{"formula": "Sb2AsSe(10-11)", "sg": "R-3m", "xc": "r2SCAN+rVV10", "WF [eV]": 4.5}
{"formula": "Ti2HfN3", "sg": "Immm", "xc": "r2SCAN", "surface energy of the most stable facet and termination [J/m2]": 1.54, "Φ (lowest-energy face, lowest-energy termination) [eV]": 2.43}
{"formula": "Cd2GeTe4", "sg": "I-4", "xc": "HSE06", "cell volume per atom [Å3/atom]": 34}
{"formula": "Pd8Ba2As(010)", "sg": "Amm2", "xc": "r2SCAN", "surface energy per unit area [J/m2]": 1.0}
{"formula": "ordered Mg0.5Zn0.5Te", "sg": "P-4m2", "xc": "r2SCAN", "ρ [g/cm^3]": 4.60, "ΔE vs. competing phases [meV per atom]": 20, "atomisation energy per atom [eV/atom]": 2.73}
{"formula": "BiLaO3", "sg": "R3c", "case": "interstitial N (N_i)", "xc": "the study of a defect (r2SCAN, against HSE06's band edges)", "defect formation energy at mid-gap under the most favorable growth conditions [eV]": 3.98, "energy to form the interstitial from its elemental reservoir at a mid-gap Fermi level [eV]": 2.95}
{"formula": "zinc oxysulfate", "sg": "Cmcm", "xc": "HSE06, of the electrons alone, at long wavelengths", "Δn": 0.018, "refractive index n": 1.630}
{"formula": "TiZr2N3(10-12)", "sg": "P-3m1", "xc": "RPBE", "energy of nitrogen adsorption with the revised Perdew–Burke–Ernzerhof (RPBE) functional [eV]": 0.57}
{"formula": "GaInS3", "sg": "Cmc21", "xc": "r2SCAN", "magnetic moment per atom [μ_B/atom]": 0.0}
{"formula": "lanarkite-type dilead molybdate", "experiment": "volume 16.98 Å³/atom (diffraction)", "xc": "HSEsol", "cell volume per atom [Å3/atom]": 17}
{"formula": "Sn2Fe5B", "sg": "I4/mcm", "xc": "r2SCAN", "magnetic moment per atom [μ_B/atom]": 1.6}
{"formula": "AlCo5", "sg": "P-62m", "xc": "r2SCAN", "ρ [g/cm^3]": 8.05, "ΔE vs. competing phases [meV per atom]": 106, "atomisation energy per atom [eV/atom]": 4.59, "density of states at the Fermi level [per eV per atom]": 0.53}